DFT results

Formula, Symmetry, Case, Functional, Average volume per atom [Å^3/atom], experiment
Cu2HgSeSiTe3, "Cm, monoclinic", +1% biaxial strain in the (100) plane, MACE-MPA-0 (machine-learned potential), 28, -
B5AlN4P2, R3, -, rMS-RPBEl, 9, -
ordered Hg0.6Zn0.4S0.4Te0.6, "Imm2, orthorhombic", -, DFT (PBEsol), 28, -
Hf2Mn, "I4/mmm, tetragonal", -, vdW-DF-cx, 17, -
CoMgMnPt, "P-42m, tetragonal", +1% biaxial strain in the (100) plane, DFT (PBEsol), 13, -
O6TaTiY, "P42nm, tetragonal", -, PET-OMat-S (machine-learned potential), 12, -
F6RhTl2, "Fm-3m, cubic", -1% uniaxial strain along [110], DFT (r2SCAN), 17, -
Np2Te5, P42/nmc, +1.5% uniaxial strain along [110], DFT (PBEsol), 28, -
IrMo3PtRu, "Amm2, orthorhombic", at 12 GPa, DFT (PBEsol), 14, -
Cu2ScSi2Zr, "P21/m, monoclinic", -, DFT (PBEsol), 15, -
Ba2GaO3Br, P4/nmm, at 9 GPa, DFT (r2SCAN), 17, -
ScSi2, Cmcm, -, MACE-MPA-0 (machine-learned potential), 17, ScSi2 (P6/mmm): volume = 15.02 Å³/atom (diffraction)
PbSe3SnZn, "I4mm, tetragonal", at 3 GPa, DFT (PBEsol), 24, -
BaCdIrZn6, P3m1, -, PET-OMat-S (machine-learned potential), 20, -
MgNbPt2, "P4/mmm, tetragonal", -, DFT (PBEsol), 16, -
β2-F6Na2U, -, -, hybrid DFT (HSE06), 13, F6Na2U (P3): volume = 13.01 Å³/atom (diffraction)
Sr3Al2O6, I4/mmm, -1.2% biaxial strain in the (100) plane, DFT (PBEsol), 13, -
Co2Mo4NiRu, "Pmm2, orthorhombic", -, SevenNet-0 (machine-learned potential), 14, -
Ga3Ni2Y2, "C2/m, monoclinic", -, DFT (PBEsol), 17, -
Tl2Ag2SeS, Ima2, -, DFT (PBEsol), 23, -
CuS6V2, "C2/m, monoclinic", -, rev-vdW-DF2, 18, -
CuAl2-type BMo2, -, -, SG4, 12, volume = 12.15 Å³/atom (diffraction)
Fe6PbSi, "R-3m, rhombohedral", -, DFT (PBEsol), 12, -
Mg2SnY3, "P-3m1, trigonal", -, SevenNet-l3i5 (machine-learned potential), 27, -